Computed values

- CaAu2 (Imma), neutral nitrogen at an interstitial site (N_i), supercell of 24 atoms: HSE density of states within about 0.4 eV of the Fermi energy 0.250 states/eV per atom
- SrMg3Cu (P2_1/m): GGA-PBEsol bulk modulus K 34 GPa
- Au3In3BiSb2 (P3m1), substitutional mercury impurity at the gold site (HgAu) (next to 4 In and 4 Sb), 1 in every 12 substituted: r²SCAN (remark: doubtful) substitution energy 0.78 eV
- Hf4ZnInN2 (P-6m2), neutral vacancy on the hafnium sublattice (VHf) (site 2 of 2), supercell of 32 atoms: LDA density of states within about 0.4 eV of the Fermi energy 0.404 states/eV per atom
- Ru5Rh7 (P2/m), substitutional gold impurity at the rhodium site (AuRh) (next to 5 Rh and 7 Ru), 1 in every 14 substituted: GGA-PBEsol substitution energy 0.88 eV
- MgZr2Pt2 (P4/mbm), neutral vacancy on the magnesium sublattice (VMg), supercell of 30 atoms: vdW-DF2 density of states within about 0.4 eV of the Fermi energy 0.684 states/eV per atom
- Cu5Si2S7 (P1): r²SCAN density of states within about 0.4 eV of the Fermi energy 0.432 states/eV per atom
- AgBi2F8 (C2/m), (110) facet, 7.0 Å thick layer: HSE (remark: doubtful: it includes the strain energy of another functional's geometry) specific surface energy 0.20 J/m2
- Ba6Au2Al (Fmmm): HSE12s density of states within about 0.4 eV of the Fermi energy 0.802 states/eV per atom
- Mn4CoNi3 (Fmm2): GGA-PBEsol (remark: not the ground state; doubtful) D_calc 9.267 g/cm³, mean NN distance 2.378 Å, lattice constant a 4.819 Å, cell length b 7.843 Å, c lattice constant 8.625 Å, avg. distance from Co to its 12 NNs 2.432 Å
- ZrTiTe4 (P2/m), neutral tellurium-on-titanium antisite defect (TeTi), supercell of 24 atoms: r2SCAN+D3(BJ) mean radial shift ⟨Δr⟩ of the defect's first neighbours (negative if inward) 0.169 Å, largest host-atom relaxation distance 0.183 Å
- In2AlN3 (Cm), neutral vacancy on the indium sublattice (VIn) (site 3 of 4), supercell of 36 atoms: GGA-PBEsol total magnetic moment per cell 2.998 μB, maximum atom-resolved spin moment 0.434 μB
- MoPd9Ag2 (P4/mmm), substitutional platinum impurity at the palladium site (PtPd) (site 1 of 4), 1 in every 18 substituted: r2SCAN+rVV10 density of states within about 0.4 eV of the Fermi energy 0.911 states/eV per atom
- Na3GaH6 (Fm-3m): evGW0@PBEsol theoretical bandgap 2.90 eV
- MnFe9Co2 (P4/mmm), neutral vacancy on the iron sublattice (VFe) (site 4 of 4), 24-atom supercell, elemental reference states: r²SCAN formation enthalpy 3.07 eV
- W2Fe3Al2 (R3m): WC theoretical energy separation between the highest filled and lowest empty states 0.016 eV
- Ti2Co2In (P4/mbm): r²SCAN lattice constant a 7.021 Å, c lattice constant 2.926 Å, D_calc 7.561 g/cm³, mean NN distance 2.562 Å, shortest interatomic distance d_min 2.514 Å
- Hf2CSb (R-3m), substitutional phosphorus impurity at the carbon site (PC), 1 in every 7 substituted: BEEF-vdW density of states within about 0.4 eV of the Fermi energy 0.529 states/eV per atom
- SrCuBi (P6_3/mmc): r²SCAN lattice constant a 4.632 Å, c lattice constant 8.948 Å [expt.: a = 4.62, c = 8.84 Å (single crystal, single-crystal X-ray photographs)]
- Ga6AlP4As3 (Imm2), neutral Ga vacancy (site 5 of 6), 28-atom cell: TASK theoretical largest gap near EF 1.764 eV, theoretical energy separation between the highest filled and lowest empty states 0.000 eV
- FeAl5 (Pmma), (001) surface, 20.8 Å film: r²SCAN WF 4.37 eV
- CsTe4 (P2_1/c), substitutional antimony impurity at the tellurium site (SbTe) (site 3 of 4), 1 in every 32 substituted: r²SCAN lattice constant a 8.158 Å, cell length b 7.288 Å, c lattice constant 14.18 Å, ⟨dNN⟩ (dopant site, 5-fold coordination) 3.112 Å, relative change in volume per atom -1.342 %
- Mg7ZnO8 (P4/mmm), neutral vacancy on the magnesium sublattice (VMg) (site 4 of 4), 32-atom supercell, elemental reference states: SevenNet-0+D3(BJ) (machine-learned potential) formation enthalpy 8.07 eV
- Pb3SnS3Se (R3m), (11-20) facet, 10.4 Å thick layer: LDA (remark: doubtful: the cell's symmetry or starting geometry may have kept it from a lower structure) EA 4.05 eV
- La2Ni3IrGe4 (Cmm2), substitutional arsenic impurity at the germanium site (AsGe) (next to 2 Ir and 2 Ni), 1 in every 12 substituted: GGA-PBEsol substitution energy -0.19 eV
- Zn3HgSe2Te2 (Cm): Stillinger-Weber (force field) polycrystalline shear modulus in the Voigt-Reuss-Hill approximation 24.94 GPa, VRH Young's modulus 65.96 GPa, Γ-point frequency of the computational cell's topmost phonon branch 308.4 cm⁻¹, energy relative to the composition-weighted average of Hg2SeTe and Zn2SeTe in their I-42m forms 7.460 meV atom⁻¹, ν (Hill average) 0.322, longitudinal sound velocity vl (polycrystalline) 3.893 km s⁻¹
- Na2AuSn3 (P63/mmc), W substituting for Na (6-fold site), 1 in 8: HSE (remark: doubtful: the moment doesn't fit the electron count, so bands are partly filled on this k-mesh) theoretical energy separation between the highest filled and lowest empty states 0.000 eV, total magnetic moment per cell 2.25 μB, maximum atom-resolved spin moment 1.914 μB
- Ca5NbN4F2 (Amm2), substitutional bismuth impurity at the niobium site (BiNb), 1 in every 4 substituted: HSE (remark: doubtful: it includes the strain energy of another functional's geometry) substitution energy 5.47 eV
- TaNb7 (I4/mmm), neutral vacancy on the niobium sublattice (VNb) (site 3 of 3), Ta-rich case, periodic cell with 32 atoms: SevenNet-0 (machine-learned potential) formation enthalpy 2.67 eV
- B2 ScZn (Pm-3m), (110) facet, 11.7 Å thick layer: OFR2 WF 3.88 eV
- Pb2ZnSnSe2Te2 (P-1): MACE-MPA-0 (machine-learned potential) polycrystalline shear modulus in the Voigt-Reuss-Hill approximation 15.15 GPa, VRH Young's modulus 40.06 GPa, Γ-point frequency of the computational cell's topmost phonon branch 137.1 cm⁻¹, ν (Hill average) 0.322, longitudinal sound velocity vl (polycrystalline) 2.849 km s⁻¹, vt (polycrystal) 1.459 km s⁻¹
- HfTiP (P31m), neutral vacancy on the phosphorus sublattice (VP) (next to 3 Hf and 6 Ti), 27-atom supercell, elemental reference states: HSE (remark: doubtful: it includes the strain energy of another functional's geometry) formation enthalpy 4.39 eV